First-principles data

Within DFT (LDA), MnScAlS2Se2 (P1) is found to have a CBM effective mass of 1.08 m_0. TiV2RuN4 (P-3m1) was studied in hybrid DFT (HSE06), where its formation energy from the elements equals -0.85 eV atom⁻¹. Within DFT (r2SCAN), Fe4PdPt3 (I4/mmm) (remark: without LO-TO splitting) is found to have a maximum zone-center phonon frequency (no LO-TO splitting) of 247 1/cm. Within DFT (PBEsol), Li6OTe2 (P-3m1) (remark: doubtful: two programs disagree under PBEsol) is found to have a lowest ω_opt(Γ) (< 0 if imaginary) of 91.52 1/cm. Zr3NbGa2N2 (P3m1) was studied in hybrid DFT (HSE06), where its density of states N(E) averaged over approximately EF ± 0.2 eV equals 0.373 states/eV per atom. In the lab, unstrained HfO2 (P21/c) shows a volume of 11.53 Å³/atom (diffraction). ferroelectric orthorhombic hafnium(IV) oxide (-1% axial strain in the [010] direction) was studied in PET-MAD-S 1.6 (machine-learned potential), where its atomic volume equals 11.1 Å³/atom. MoTaC2 (P3m1) was studied in vdW-DF-C09 (remark: doubtful: it includes the strain energy of another functional's geometry), where its formation energy from the elements equals -0.04 eV atom⁻¹. CsRb2TaSe4 (I-42m) was studied in optB88-vdW, where its atomic volume equals 37.2 Å³/atom.